- NaBiTi2O6 (BNT) in No. 12: r2SCAN+D3(BJ)-ATM mean atomic volume 15.1 Å³ per atom
- Rh7Sn in Fm-3m: LAK formation energy per atom -0.13 eV atom⁻¹
- Ca6Se4S in No. 5: MACE-MPA-0+D3(BJ) (machine-learned potential) Hill-averaged shear modulus GH 30.42 GPa, E_VRH 74.87 GPa, highest Γ-point phonon frequency of the simulation cell 215.8 cm-1, energy relative to the composition-weighted average of Ca6S5 and Ca6Se5 in their C2/m forms 9.579 meV atom⁻¹, Poisson's ratio (Voigt–Reuss–Hill average) 0.231, longitudinal wave speed cL in a polycrystal 5.096 km s⁻¹
- ZnTiF6 in Fm-3m, +3% biaxial strain in the (001) plane, other dimensions held: MS-PBEl energy relative to the unstrained structure 13.80 meV atom⁻¹, mean in-plane stress σ∥ (positive = tensile) 4.797 GPa
- In4NAs3 in No. 156, on the lattice of In4NP3: SG4 calculated bandgap energy 0.00 eV
- MgLuAlO4 in No. 74, +2% uniaxial strain along [010], other dimensions held: r²SCAN energy relative to the unstrained structure 3.692 meV atom⁻¹, uniaxial stress (tension positive) 5.034 GPa
- La4Ru4Si3Ge in No. 107, at 1.5 GPa: r2SCAN+SOC mean atomic volume 21.3 Å³ per atom
- ScReNi4 in F-43m: HSE03 mean atomic volume 12.8 Å³ per atom
- orthorhombic MgSiN2 in Pna21, +2.4% uniaxial strain along [100], other dimensions held: r²SCAN low-frequency dielectric constant 8.6; vs expt.: unstrained MgSiN2 (Pna21): static permittivity = 9.5 (powder)
- SnGe4Si in No. 44, at 3 GPa: SevenNet-l3i5 (machine-learned potential) (remark: without LO-TO splitting) highest Γ-point phonon frequency 359 cm-1
- ScNi2 in No. 227: SevenNet-0 (machine-learned potential) mean atomic volume 13.7 Å³ per atom; vs expt.: volume = 13.84 Å³/atom (diffraction)
- VGeO4 in No. 82: HISS magnetic moment per atom 0.17 μ_B/atom
- Sn2GeSiO8 in C2/m: r²SCAN (remark: without LO-TO splitting) highest Γ-point phonon frequency 833 cm-1
- Ti2Tl in No. 139: HSE06 mean atomic volume 18.5 Å³ per atom
- LaScN2 in No. 65: HSE06 mean atomic volume 15.0 Å³ per atom
- Nb4VCrMn6 in No. 139: r²SCAN density 8.399 g/cc, mean distance to the closest neighbouring atom 2.561 Å, lattice constant a 4.213 Å, c-axis length 17.92 Å, average distance between V and its 8 nearest neighbours 2.513 Å, average distance between Cr and its 8 nearest neighbours 2.513 Å